bcc Ta by GGA-PBEsol => electron-phonon resistivity at 300 K 12.5 uOhm cm; vs measured: resistivity 13.5 μΩ cm (body-centered cubic, 293 K)
ordered In<sub>0.5</sub>Ga<sub>0.5</sub>N (I-42d) by vdW-DF-C09 => theoretical E<sub>g</sub> 0.51 eV; vs measured: In0.5Ga0.5N (alloy, wurtzite, P63mc): band gap 1.75 eV (film, 295 K, optical absorption)
Ag<sub>2</sub>CuTi (P3m1) by revPBE => theoretical E<sub>g</sub> 0.00 eV
InGaAlP<sub>3</sub> (Imm2) by GGA-PBEsol (remark: doubtful) => average electron effective mass 0.17 m0
LiIS3 (P63) by SevenNet-0 (machine-learned potential) => formation energy -0.07 eV atom⁻¹
Ni<sub>3</sub>S<sub>2</sub> (R32) by GGA-PBEsol => cell parameter a 5.638 Å, c 7.005 Å, ρ 6.205 g cm⁻³, mean NN distance 2.218 Å; vs measured: a = 5.738, c = 7.126 Å (X-ray powder diffraction), density 5.82 g/cm³ (heazlewoodite, directly measured, natural mineral)
L12 TiPd<sub>3</sub>, -0.8% uniaxial strain along [001] by GGA-PBEsol => mean carrier speed at the Fermi energy 2.541 10⁵ m/s, unscreened plasma energy averaged over polarisation directions 2.620 eV, ħω_p,ab 2.638 eV, c-axis Drude plasma frequency 2.586 eV, directionally averaged resistivity–mean free path product 32.48 10⁻¹⁶ Ω m², ab-plane ρ × λ 32.74 10⁻¹⁶ Ω m²
CuPt-ordered Ga<sub>0.5</sub>Al<sub>0.5</sub>As by HSE06@PBE => theoretical E<sub>g</sub> 1.63 eV
SrSi (Cmcm), on the lattice of CaSi by GGA-PBEsol => N(E) within ~0.2 eV of E<sub>F</sub> 0.364 states/eV per atom
VGa<sub>2</sub> (P6/mmm) by GGA-PBE => average volume per atom 14.9 Å^3/atom
hexagonal CdTe by GGA-PBEsol => average volume per atom 34.2 Å^3/atom; vs measured: CdTe (F-43m): volume 34.01 Å³/atom (diffraction)
AgNCO (R3m), on the lattice of NaNCO by DFT-LDA => harmonic average of the effective mass of holes over crystal directions 1.009 m0
PbZnS<sub>2</sub> (P-4m2) by HSE06@PBE => theoretical E<sub>g</sub> 1.19 eV
fluorite-type AuIn<sub>2</sub> by MS2 => average volume per atom 23.1 Å^3/atom; vs measured: volume 22.91 Å³/atom (diffraction)
ordered Sc<sub>0.5</sub>Al<sub>0.5</sub>N (P-4m2), -0.75% biaxial strain in the (100) plane by PET-OMat-S (machine-learned potential) => average κ<sub>L</sub> at room temperature 90.45 W/(m K), lattice contribution to the thermal conductivity normal to the c axis at room temperature 102.8 W/(m K), c-axis lattice thermal conductivity at room temperature 65.74 W/(m K), lattice thermal conductivity (κ<sub>xx</sub> + κ<sub>yy</sub> + κ<sub>zz</sub>)/3 at room temperature with one isotope per element 90.53 W/(m K)
half-Heusler ScNiSb by r2SCAN meta-GGA => average electron effective mass 0.80 m0
gamma-TiAl (P4/mmm) by PW91 => N(E) within ~0.2 eV of E<sub>F</sub> 0.872 states/eV per atom, mean carrier speed at the Fermi energy 3.769 10⁵ m/s
Os (P6<sub>3</sub>/mmc) by GGA-PBEsol => ab-plane ρ × λ 6.388 10⁻¹⁶ Ω m², ρ<sub>0</sub> × λ (∥ c) 4.314 10⁻¹⁶ Ω m²
NiRu (P4/mmm) by AM05 => ab-plane ρ × λ 4.289 10⁻¹⁶ Ω m², ρ<sub>0</sub> × λ (∥ c) 4.441 10⁻¹⁶ Ω m²
Sc4Sb3P (Pm-3m) by GGA-PBEsol => formation energy -1.04 eV atom⁻¹
ordered Nb<sub>0.5</sub>Ta<sub>0.5</sub>Mo (Fm-3m) by PET-MAD-S 1.6 (machine-learned potential) => bulk modulus B<sub>0</sub> 160 GPa
SrSn<sub>2</sub>Si<sub>2</sub> (P-3m1) by r2SCAN meta-GGA => N(E) within ~0.2 eV of E<sub>F</sub> 0.232 states/eV per atom
ordered Sc<sub>0.5</sub>Ga<sub>0.5</sub>N (P3m1), -2% biaxial strain in the (0001) plane by r2SCAN meta-GGA (remark: doubtful) => harmonic average of the effective mass of holes over crystal directions 0.959 m0
calcite-type ZnCO<sub>3</sub>, at 2.5 GPa by GGA-PBEsol => elastic constant C<sub>33</sub> 167.2 GPa, elastic constant C<sub>44</sub> 47.32 GPa, VRH Poisson's ratio 0.321, longitudinal wave speed c<sub>L</sub> in a polycrystal 6.986 km s⁻¹, polycrystalline transverse sound velocity 3.590 km s⁻¹, elastic Debye temperature θ<sub>D</sub> 572.2 K
berndtite (SnS<sub>2</sub>) (P-3m1), +0.75% biaxial strain in the (0001) plane by MACE-MPA-0+D3(BJ) (machine-learned potential) => strain energy 1.397 meV atom⁻¹, mean in-plane stress σ<sub>∥</sub> (positive = tensile) 1.316 GPa
SrPd (Cmcm), on the lattice of LaPd by GGA-PBEsol => N(E) within ~0.2 eV of E<sub>F</sub> 0.224 states/eV per atom, mean carrier speed at the Fermi energy 3.222 10⁵ m/s
ordered In<sub>0.25</sub>Al<sub>0.75</sub>As (P-43m) by optB88-vdW => average volume per atom 25.1 Å^3/atom
MgHg<sub>2</sub>Te<sub>3</sub> (P3m1) by GGA-PBEsol => shear modulus (VRH average) 12.55 GPa, isotropic Young's modulus in the Voigt–Reuss–Hill (VRH) scheme 34.06 GPa, elastic constant C<sub>11</sub> 61.50 GPa, elastic constant C<sub>12</sub> 32.47 GPa, elastic constant C<sub>13</sub> 26.71 GPa, elastic constant C<sub>33</sub> 61.65 GPa
antifluorite Li2S (Fm-3m) by GGA-PBE => shear modulus (VRH average) 32.90 GPa, isotropic Young's modulus in the Voigt–Reuss–Hill (VRH) scheme 77.82 GPa, elastic constant C<sub>11</sub> 84.14 GPa, elastic constant C<sub>12</sub> 19.23 GPa, elastic constant C<sub>44</sub> 33.20 GPa
α-MoB<sub>2</sub> (P6/mmm) by GGA-PBEsol => ab-plane ρ × λ 5.569 10⁻¹⁶ Ω m², ρ<sub>0</sub> × λ (∥ c) 4.490 10⁻¹⁶ Ω m²
WTe<sub>2</sub> (R3m) by rev-vdW-DF2 => ρ 9.406 g cm⁻³, mean NN distance 2.743 Å, cell parameter a 3.555 Å, c 21.24 Å, avg. NN distance at the Te site (3 neighbors) 2.743 Å; vs measured: WTe2 (orthorhombic, Pmn21): density 9.43 g/cm³ (298 K)
ordered Ge<sub>0.5</sub>Si<sub>0.5</sub>C (R3m), +2.4% biaxial strain in the (0001) plane by PBEsol on HSE06 bands with spin–orbit coupling (remark: doubtful) => electron mobility perpendicular to the strained plane at room temperature 703.8 cm2/V·s, orientation-averaged mobility of holes at room temperature 319.7 cm2/V·s, average hole drift mobility in the plane of strain at room temperature 450.1 cm2/V·s, hole mobility perpendicular to the strained plane at room temperature 59.00 cm2/V·s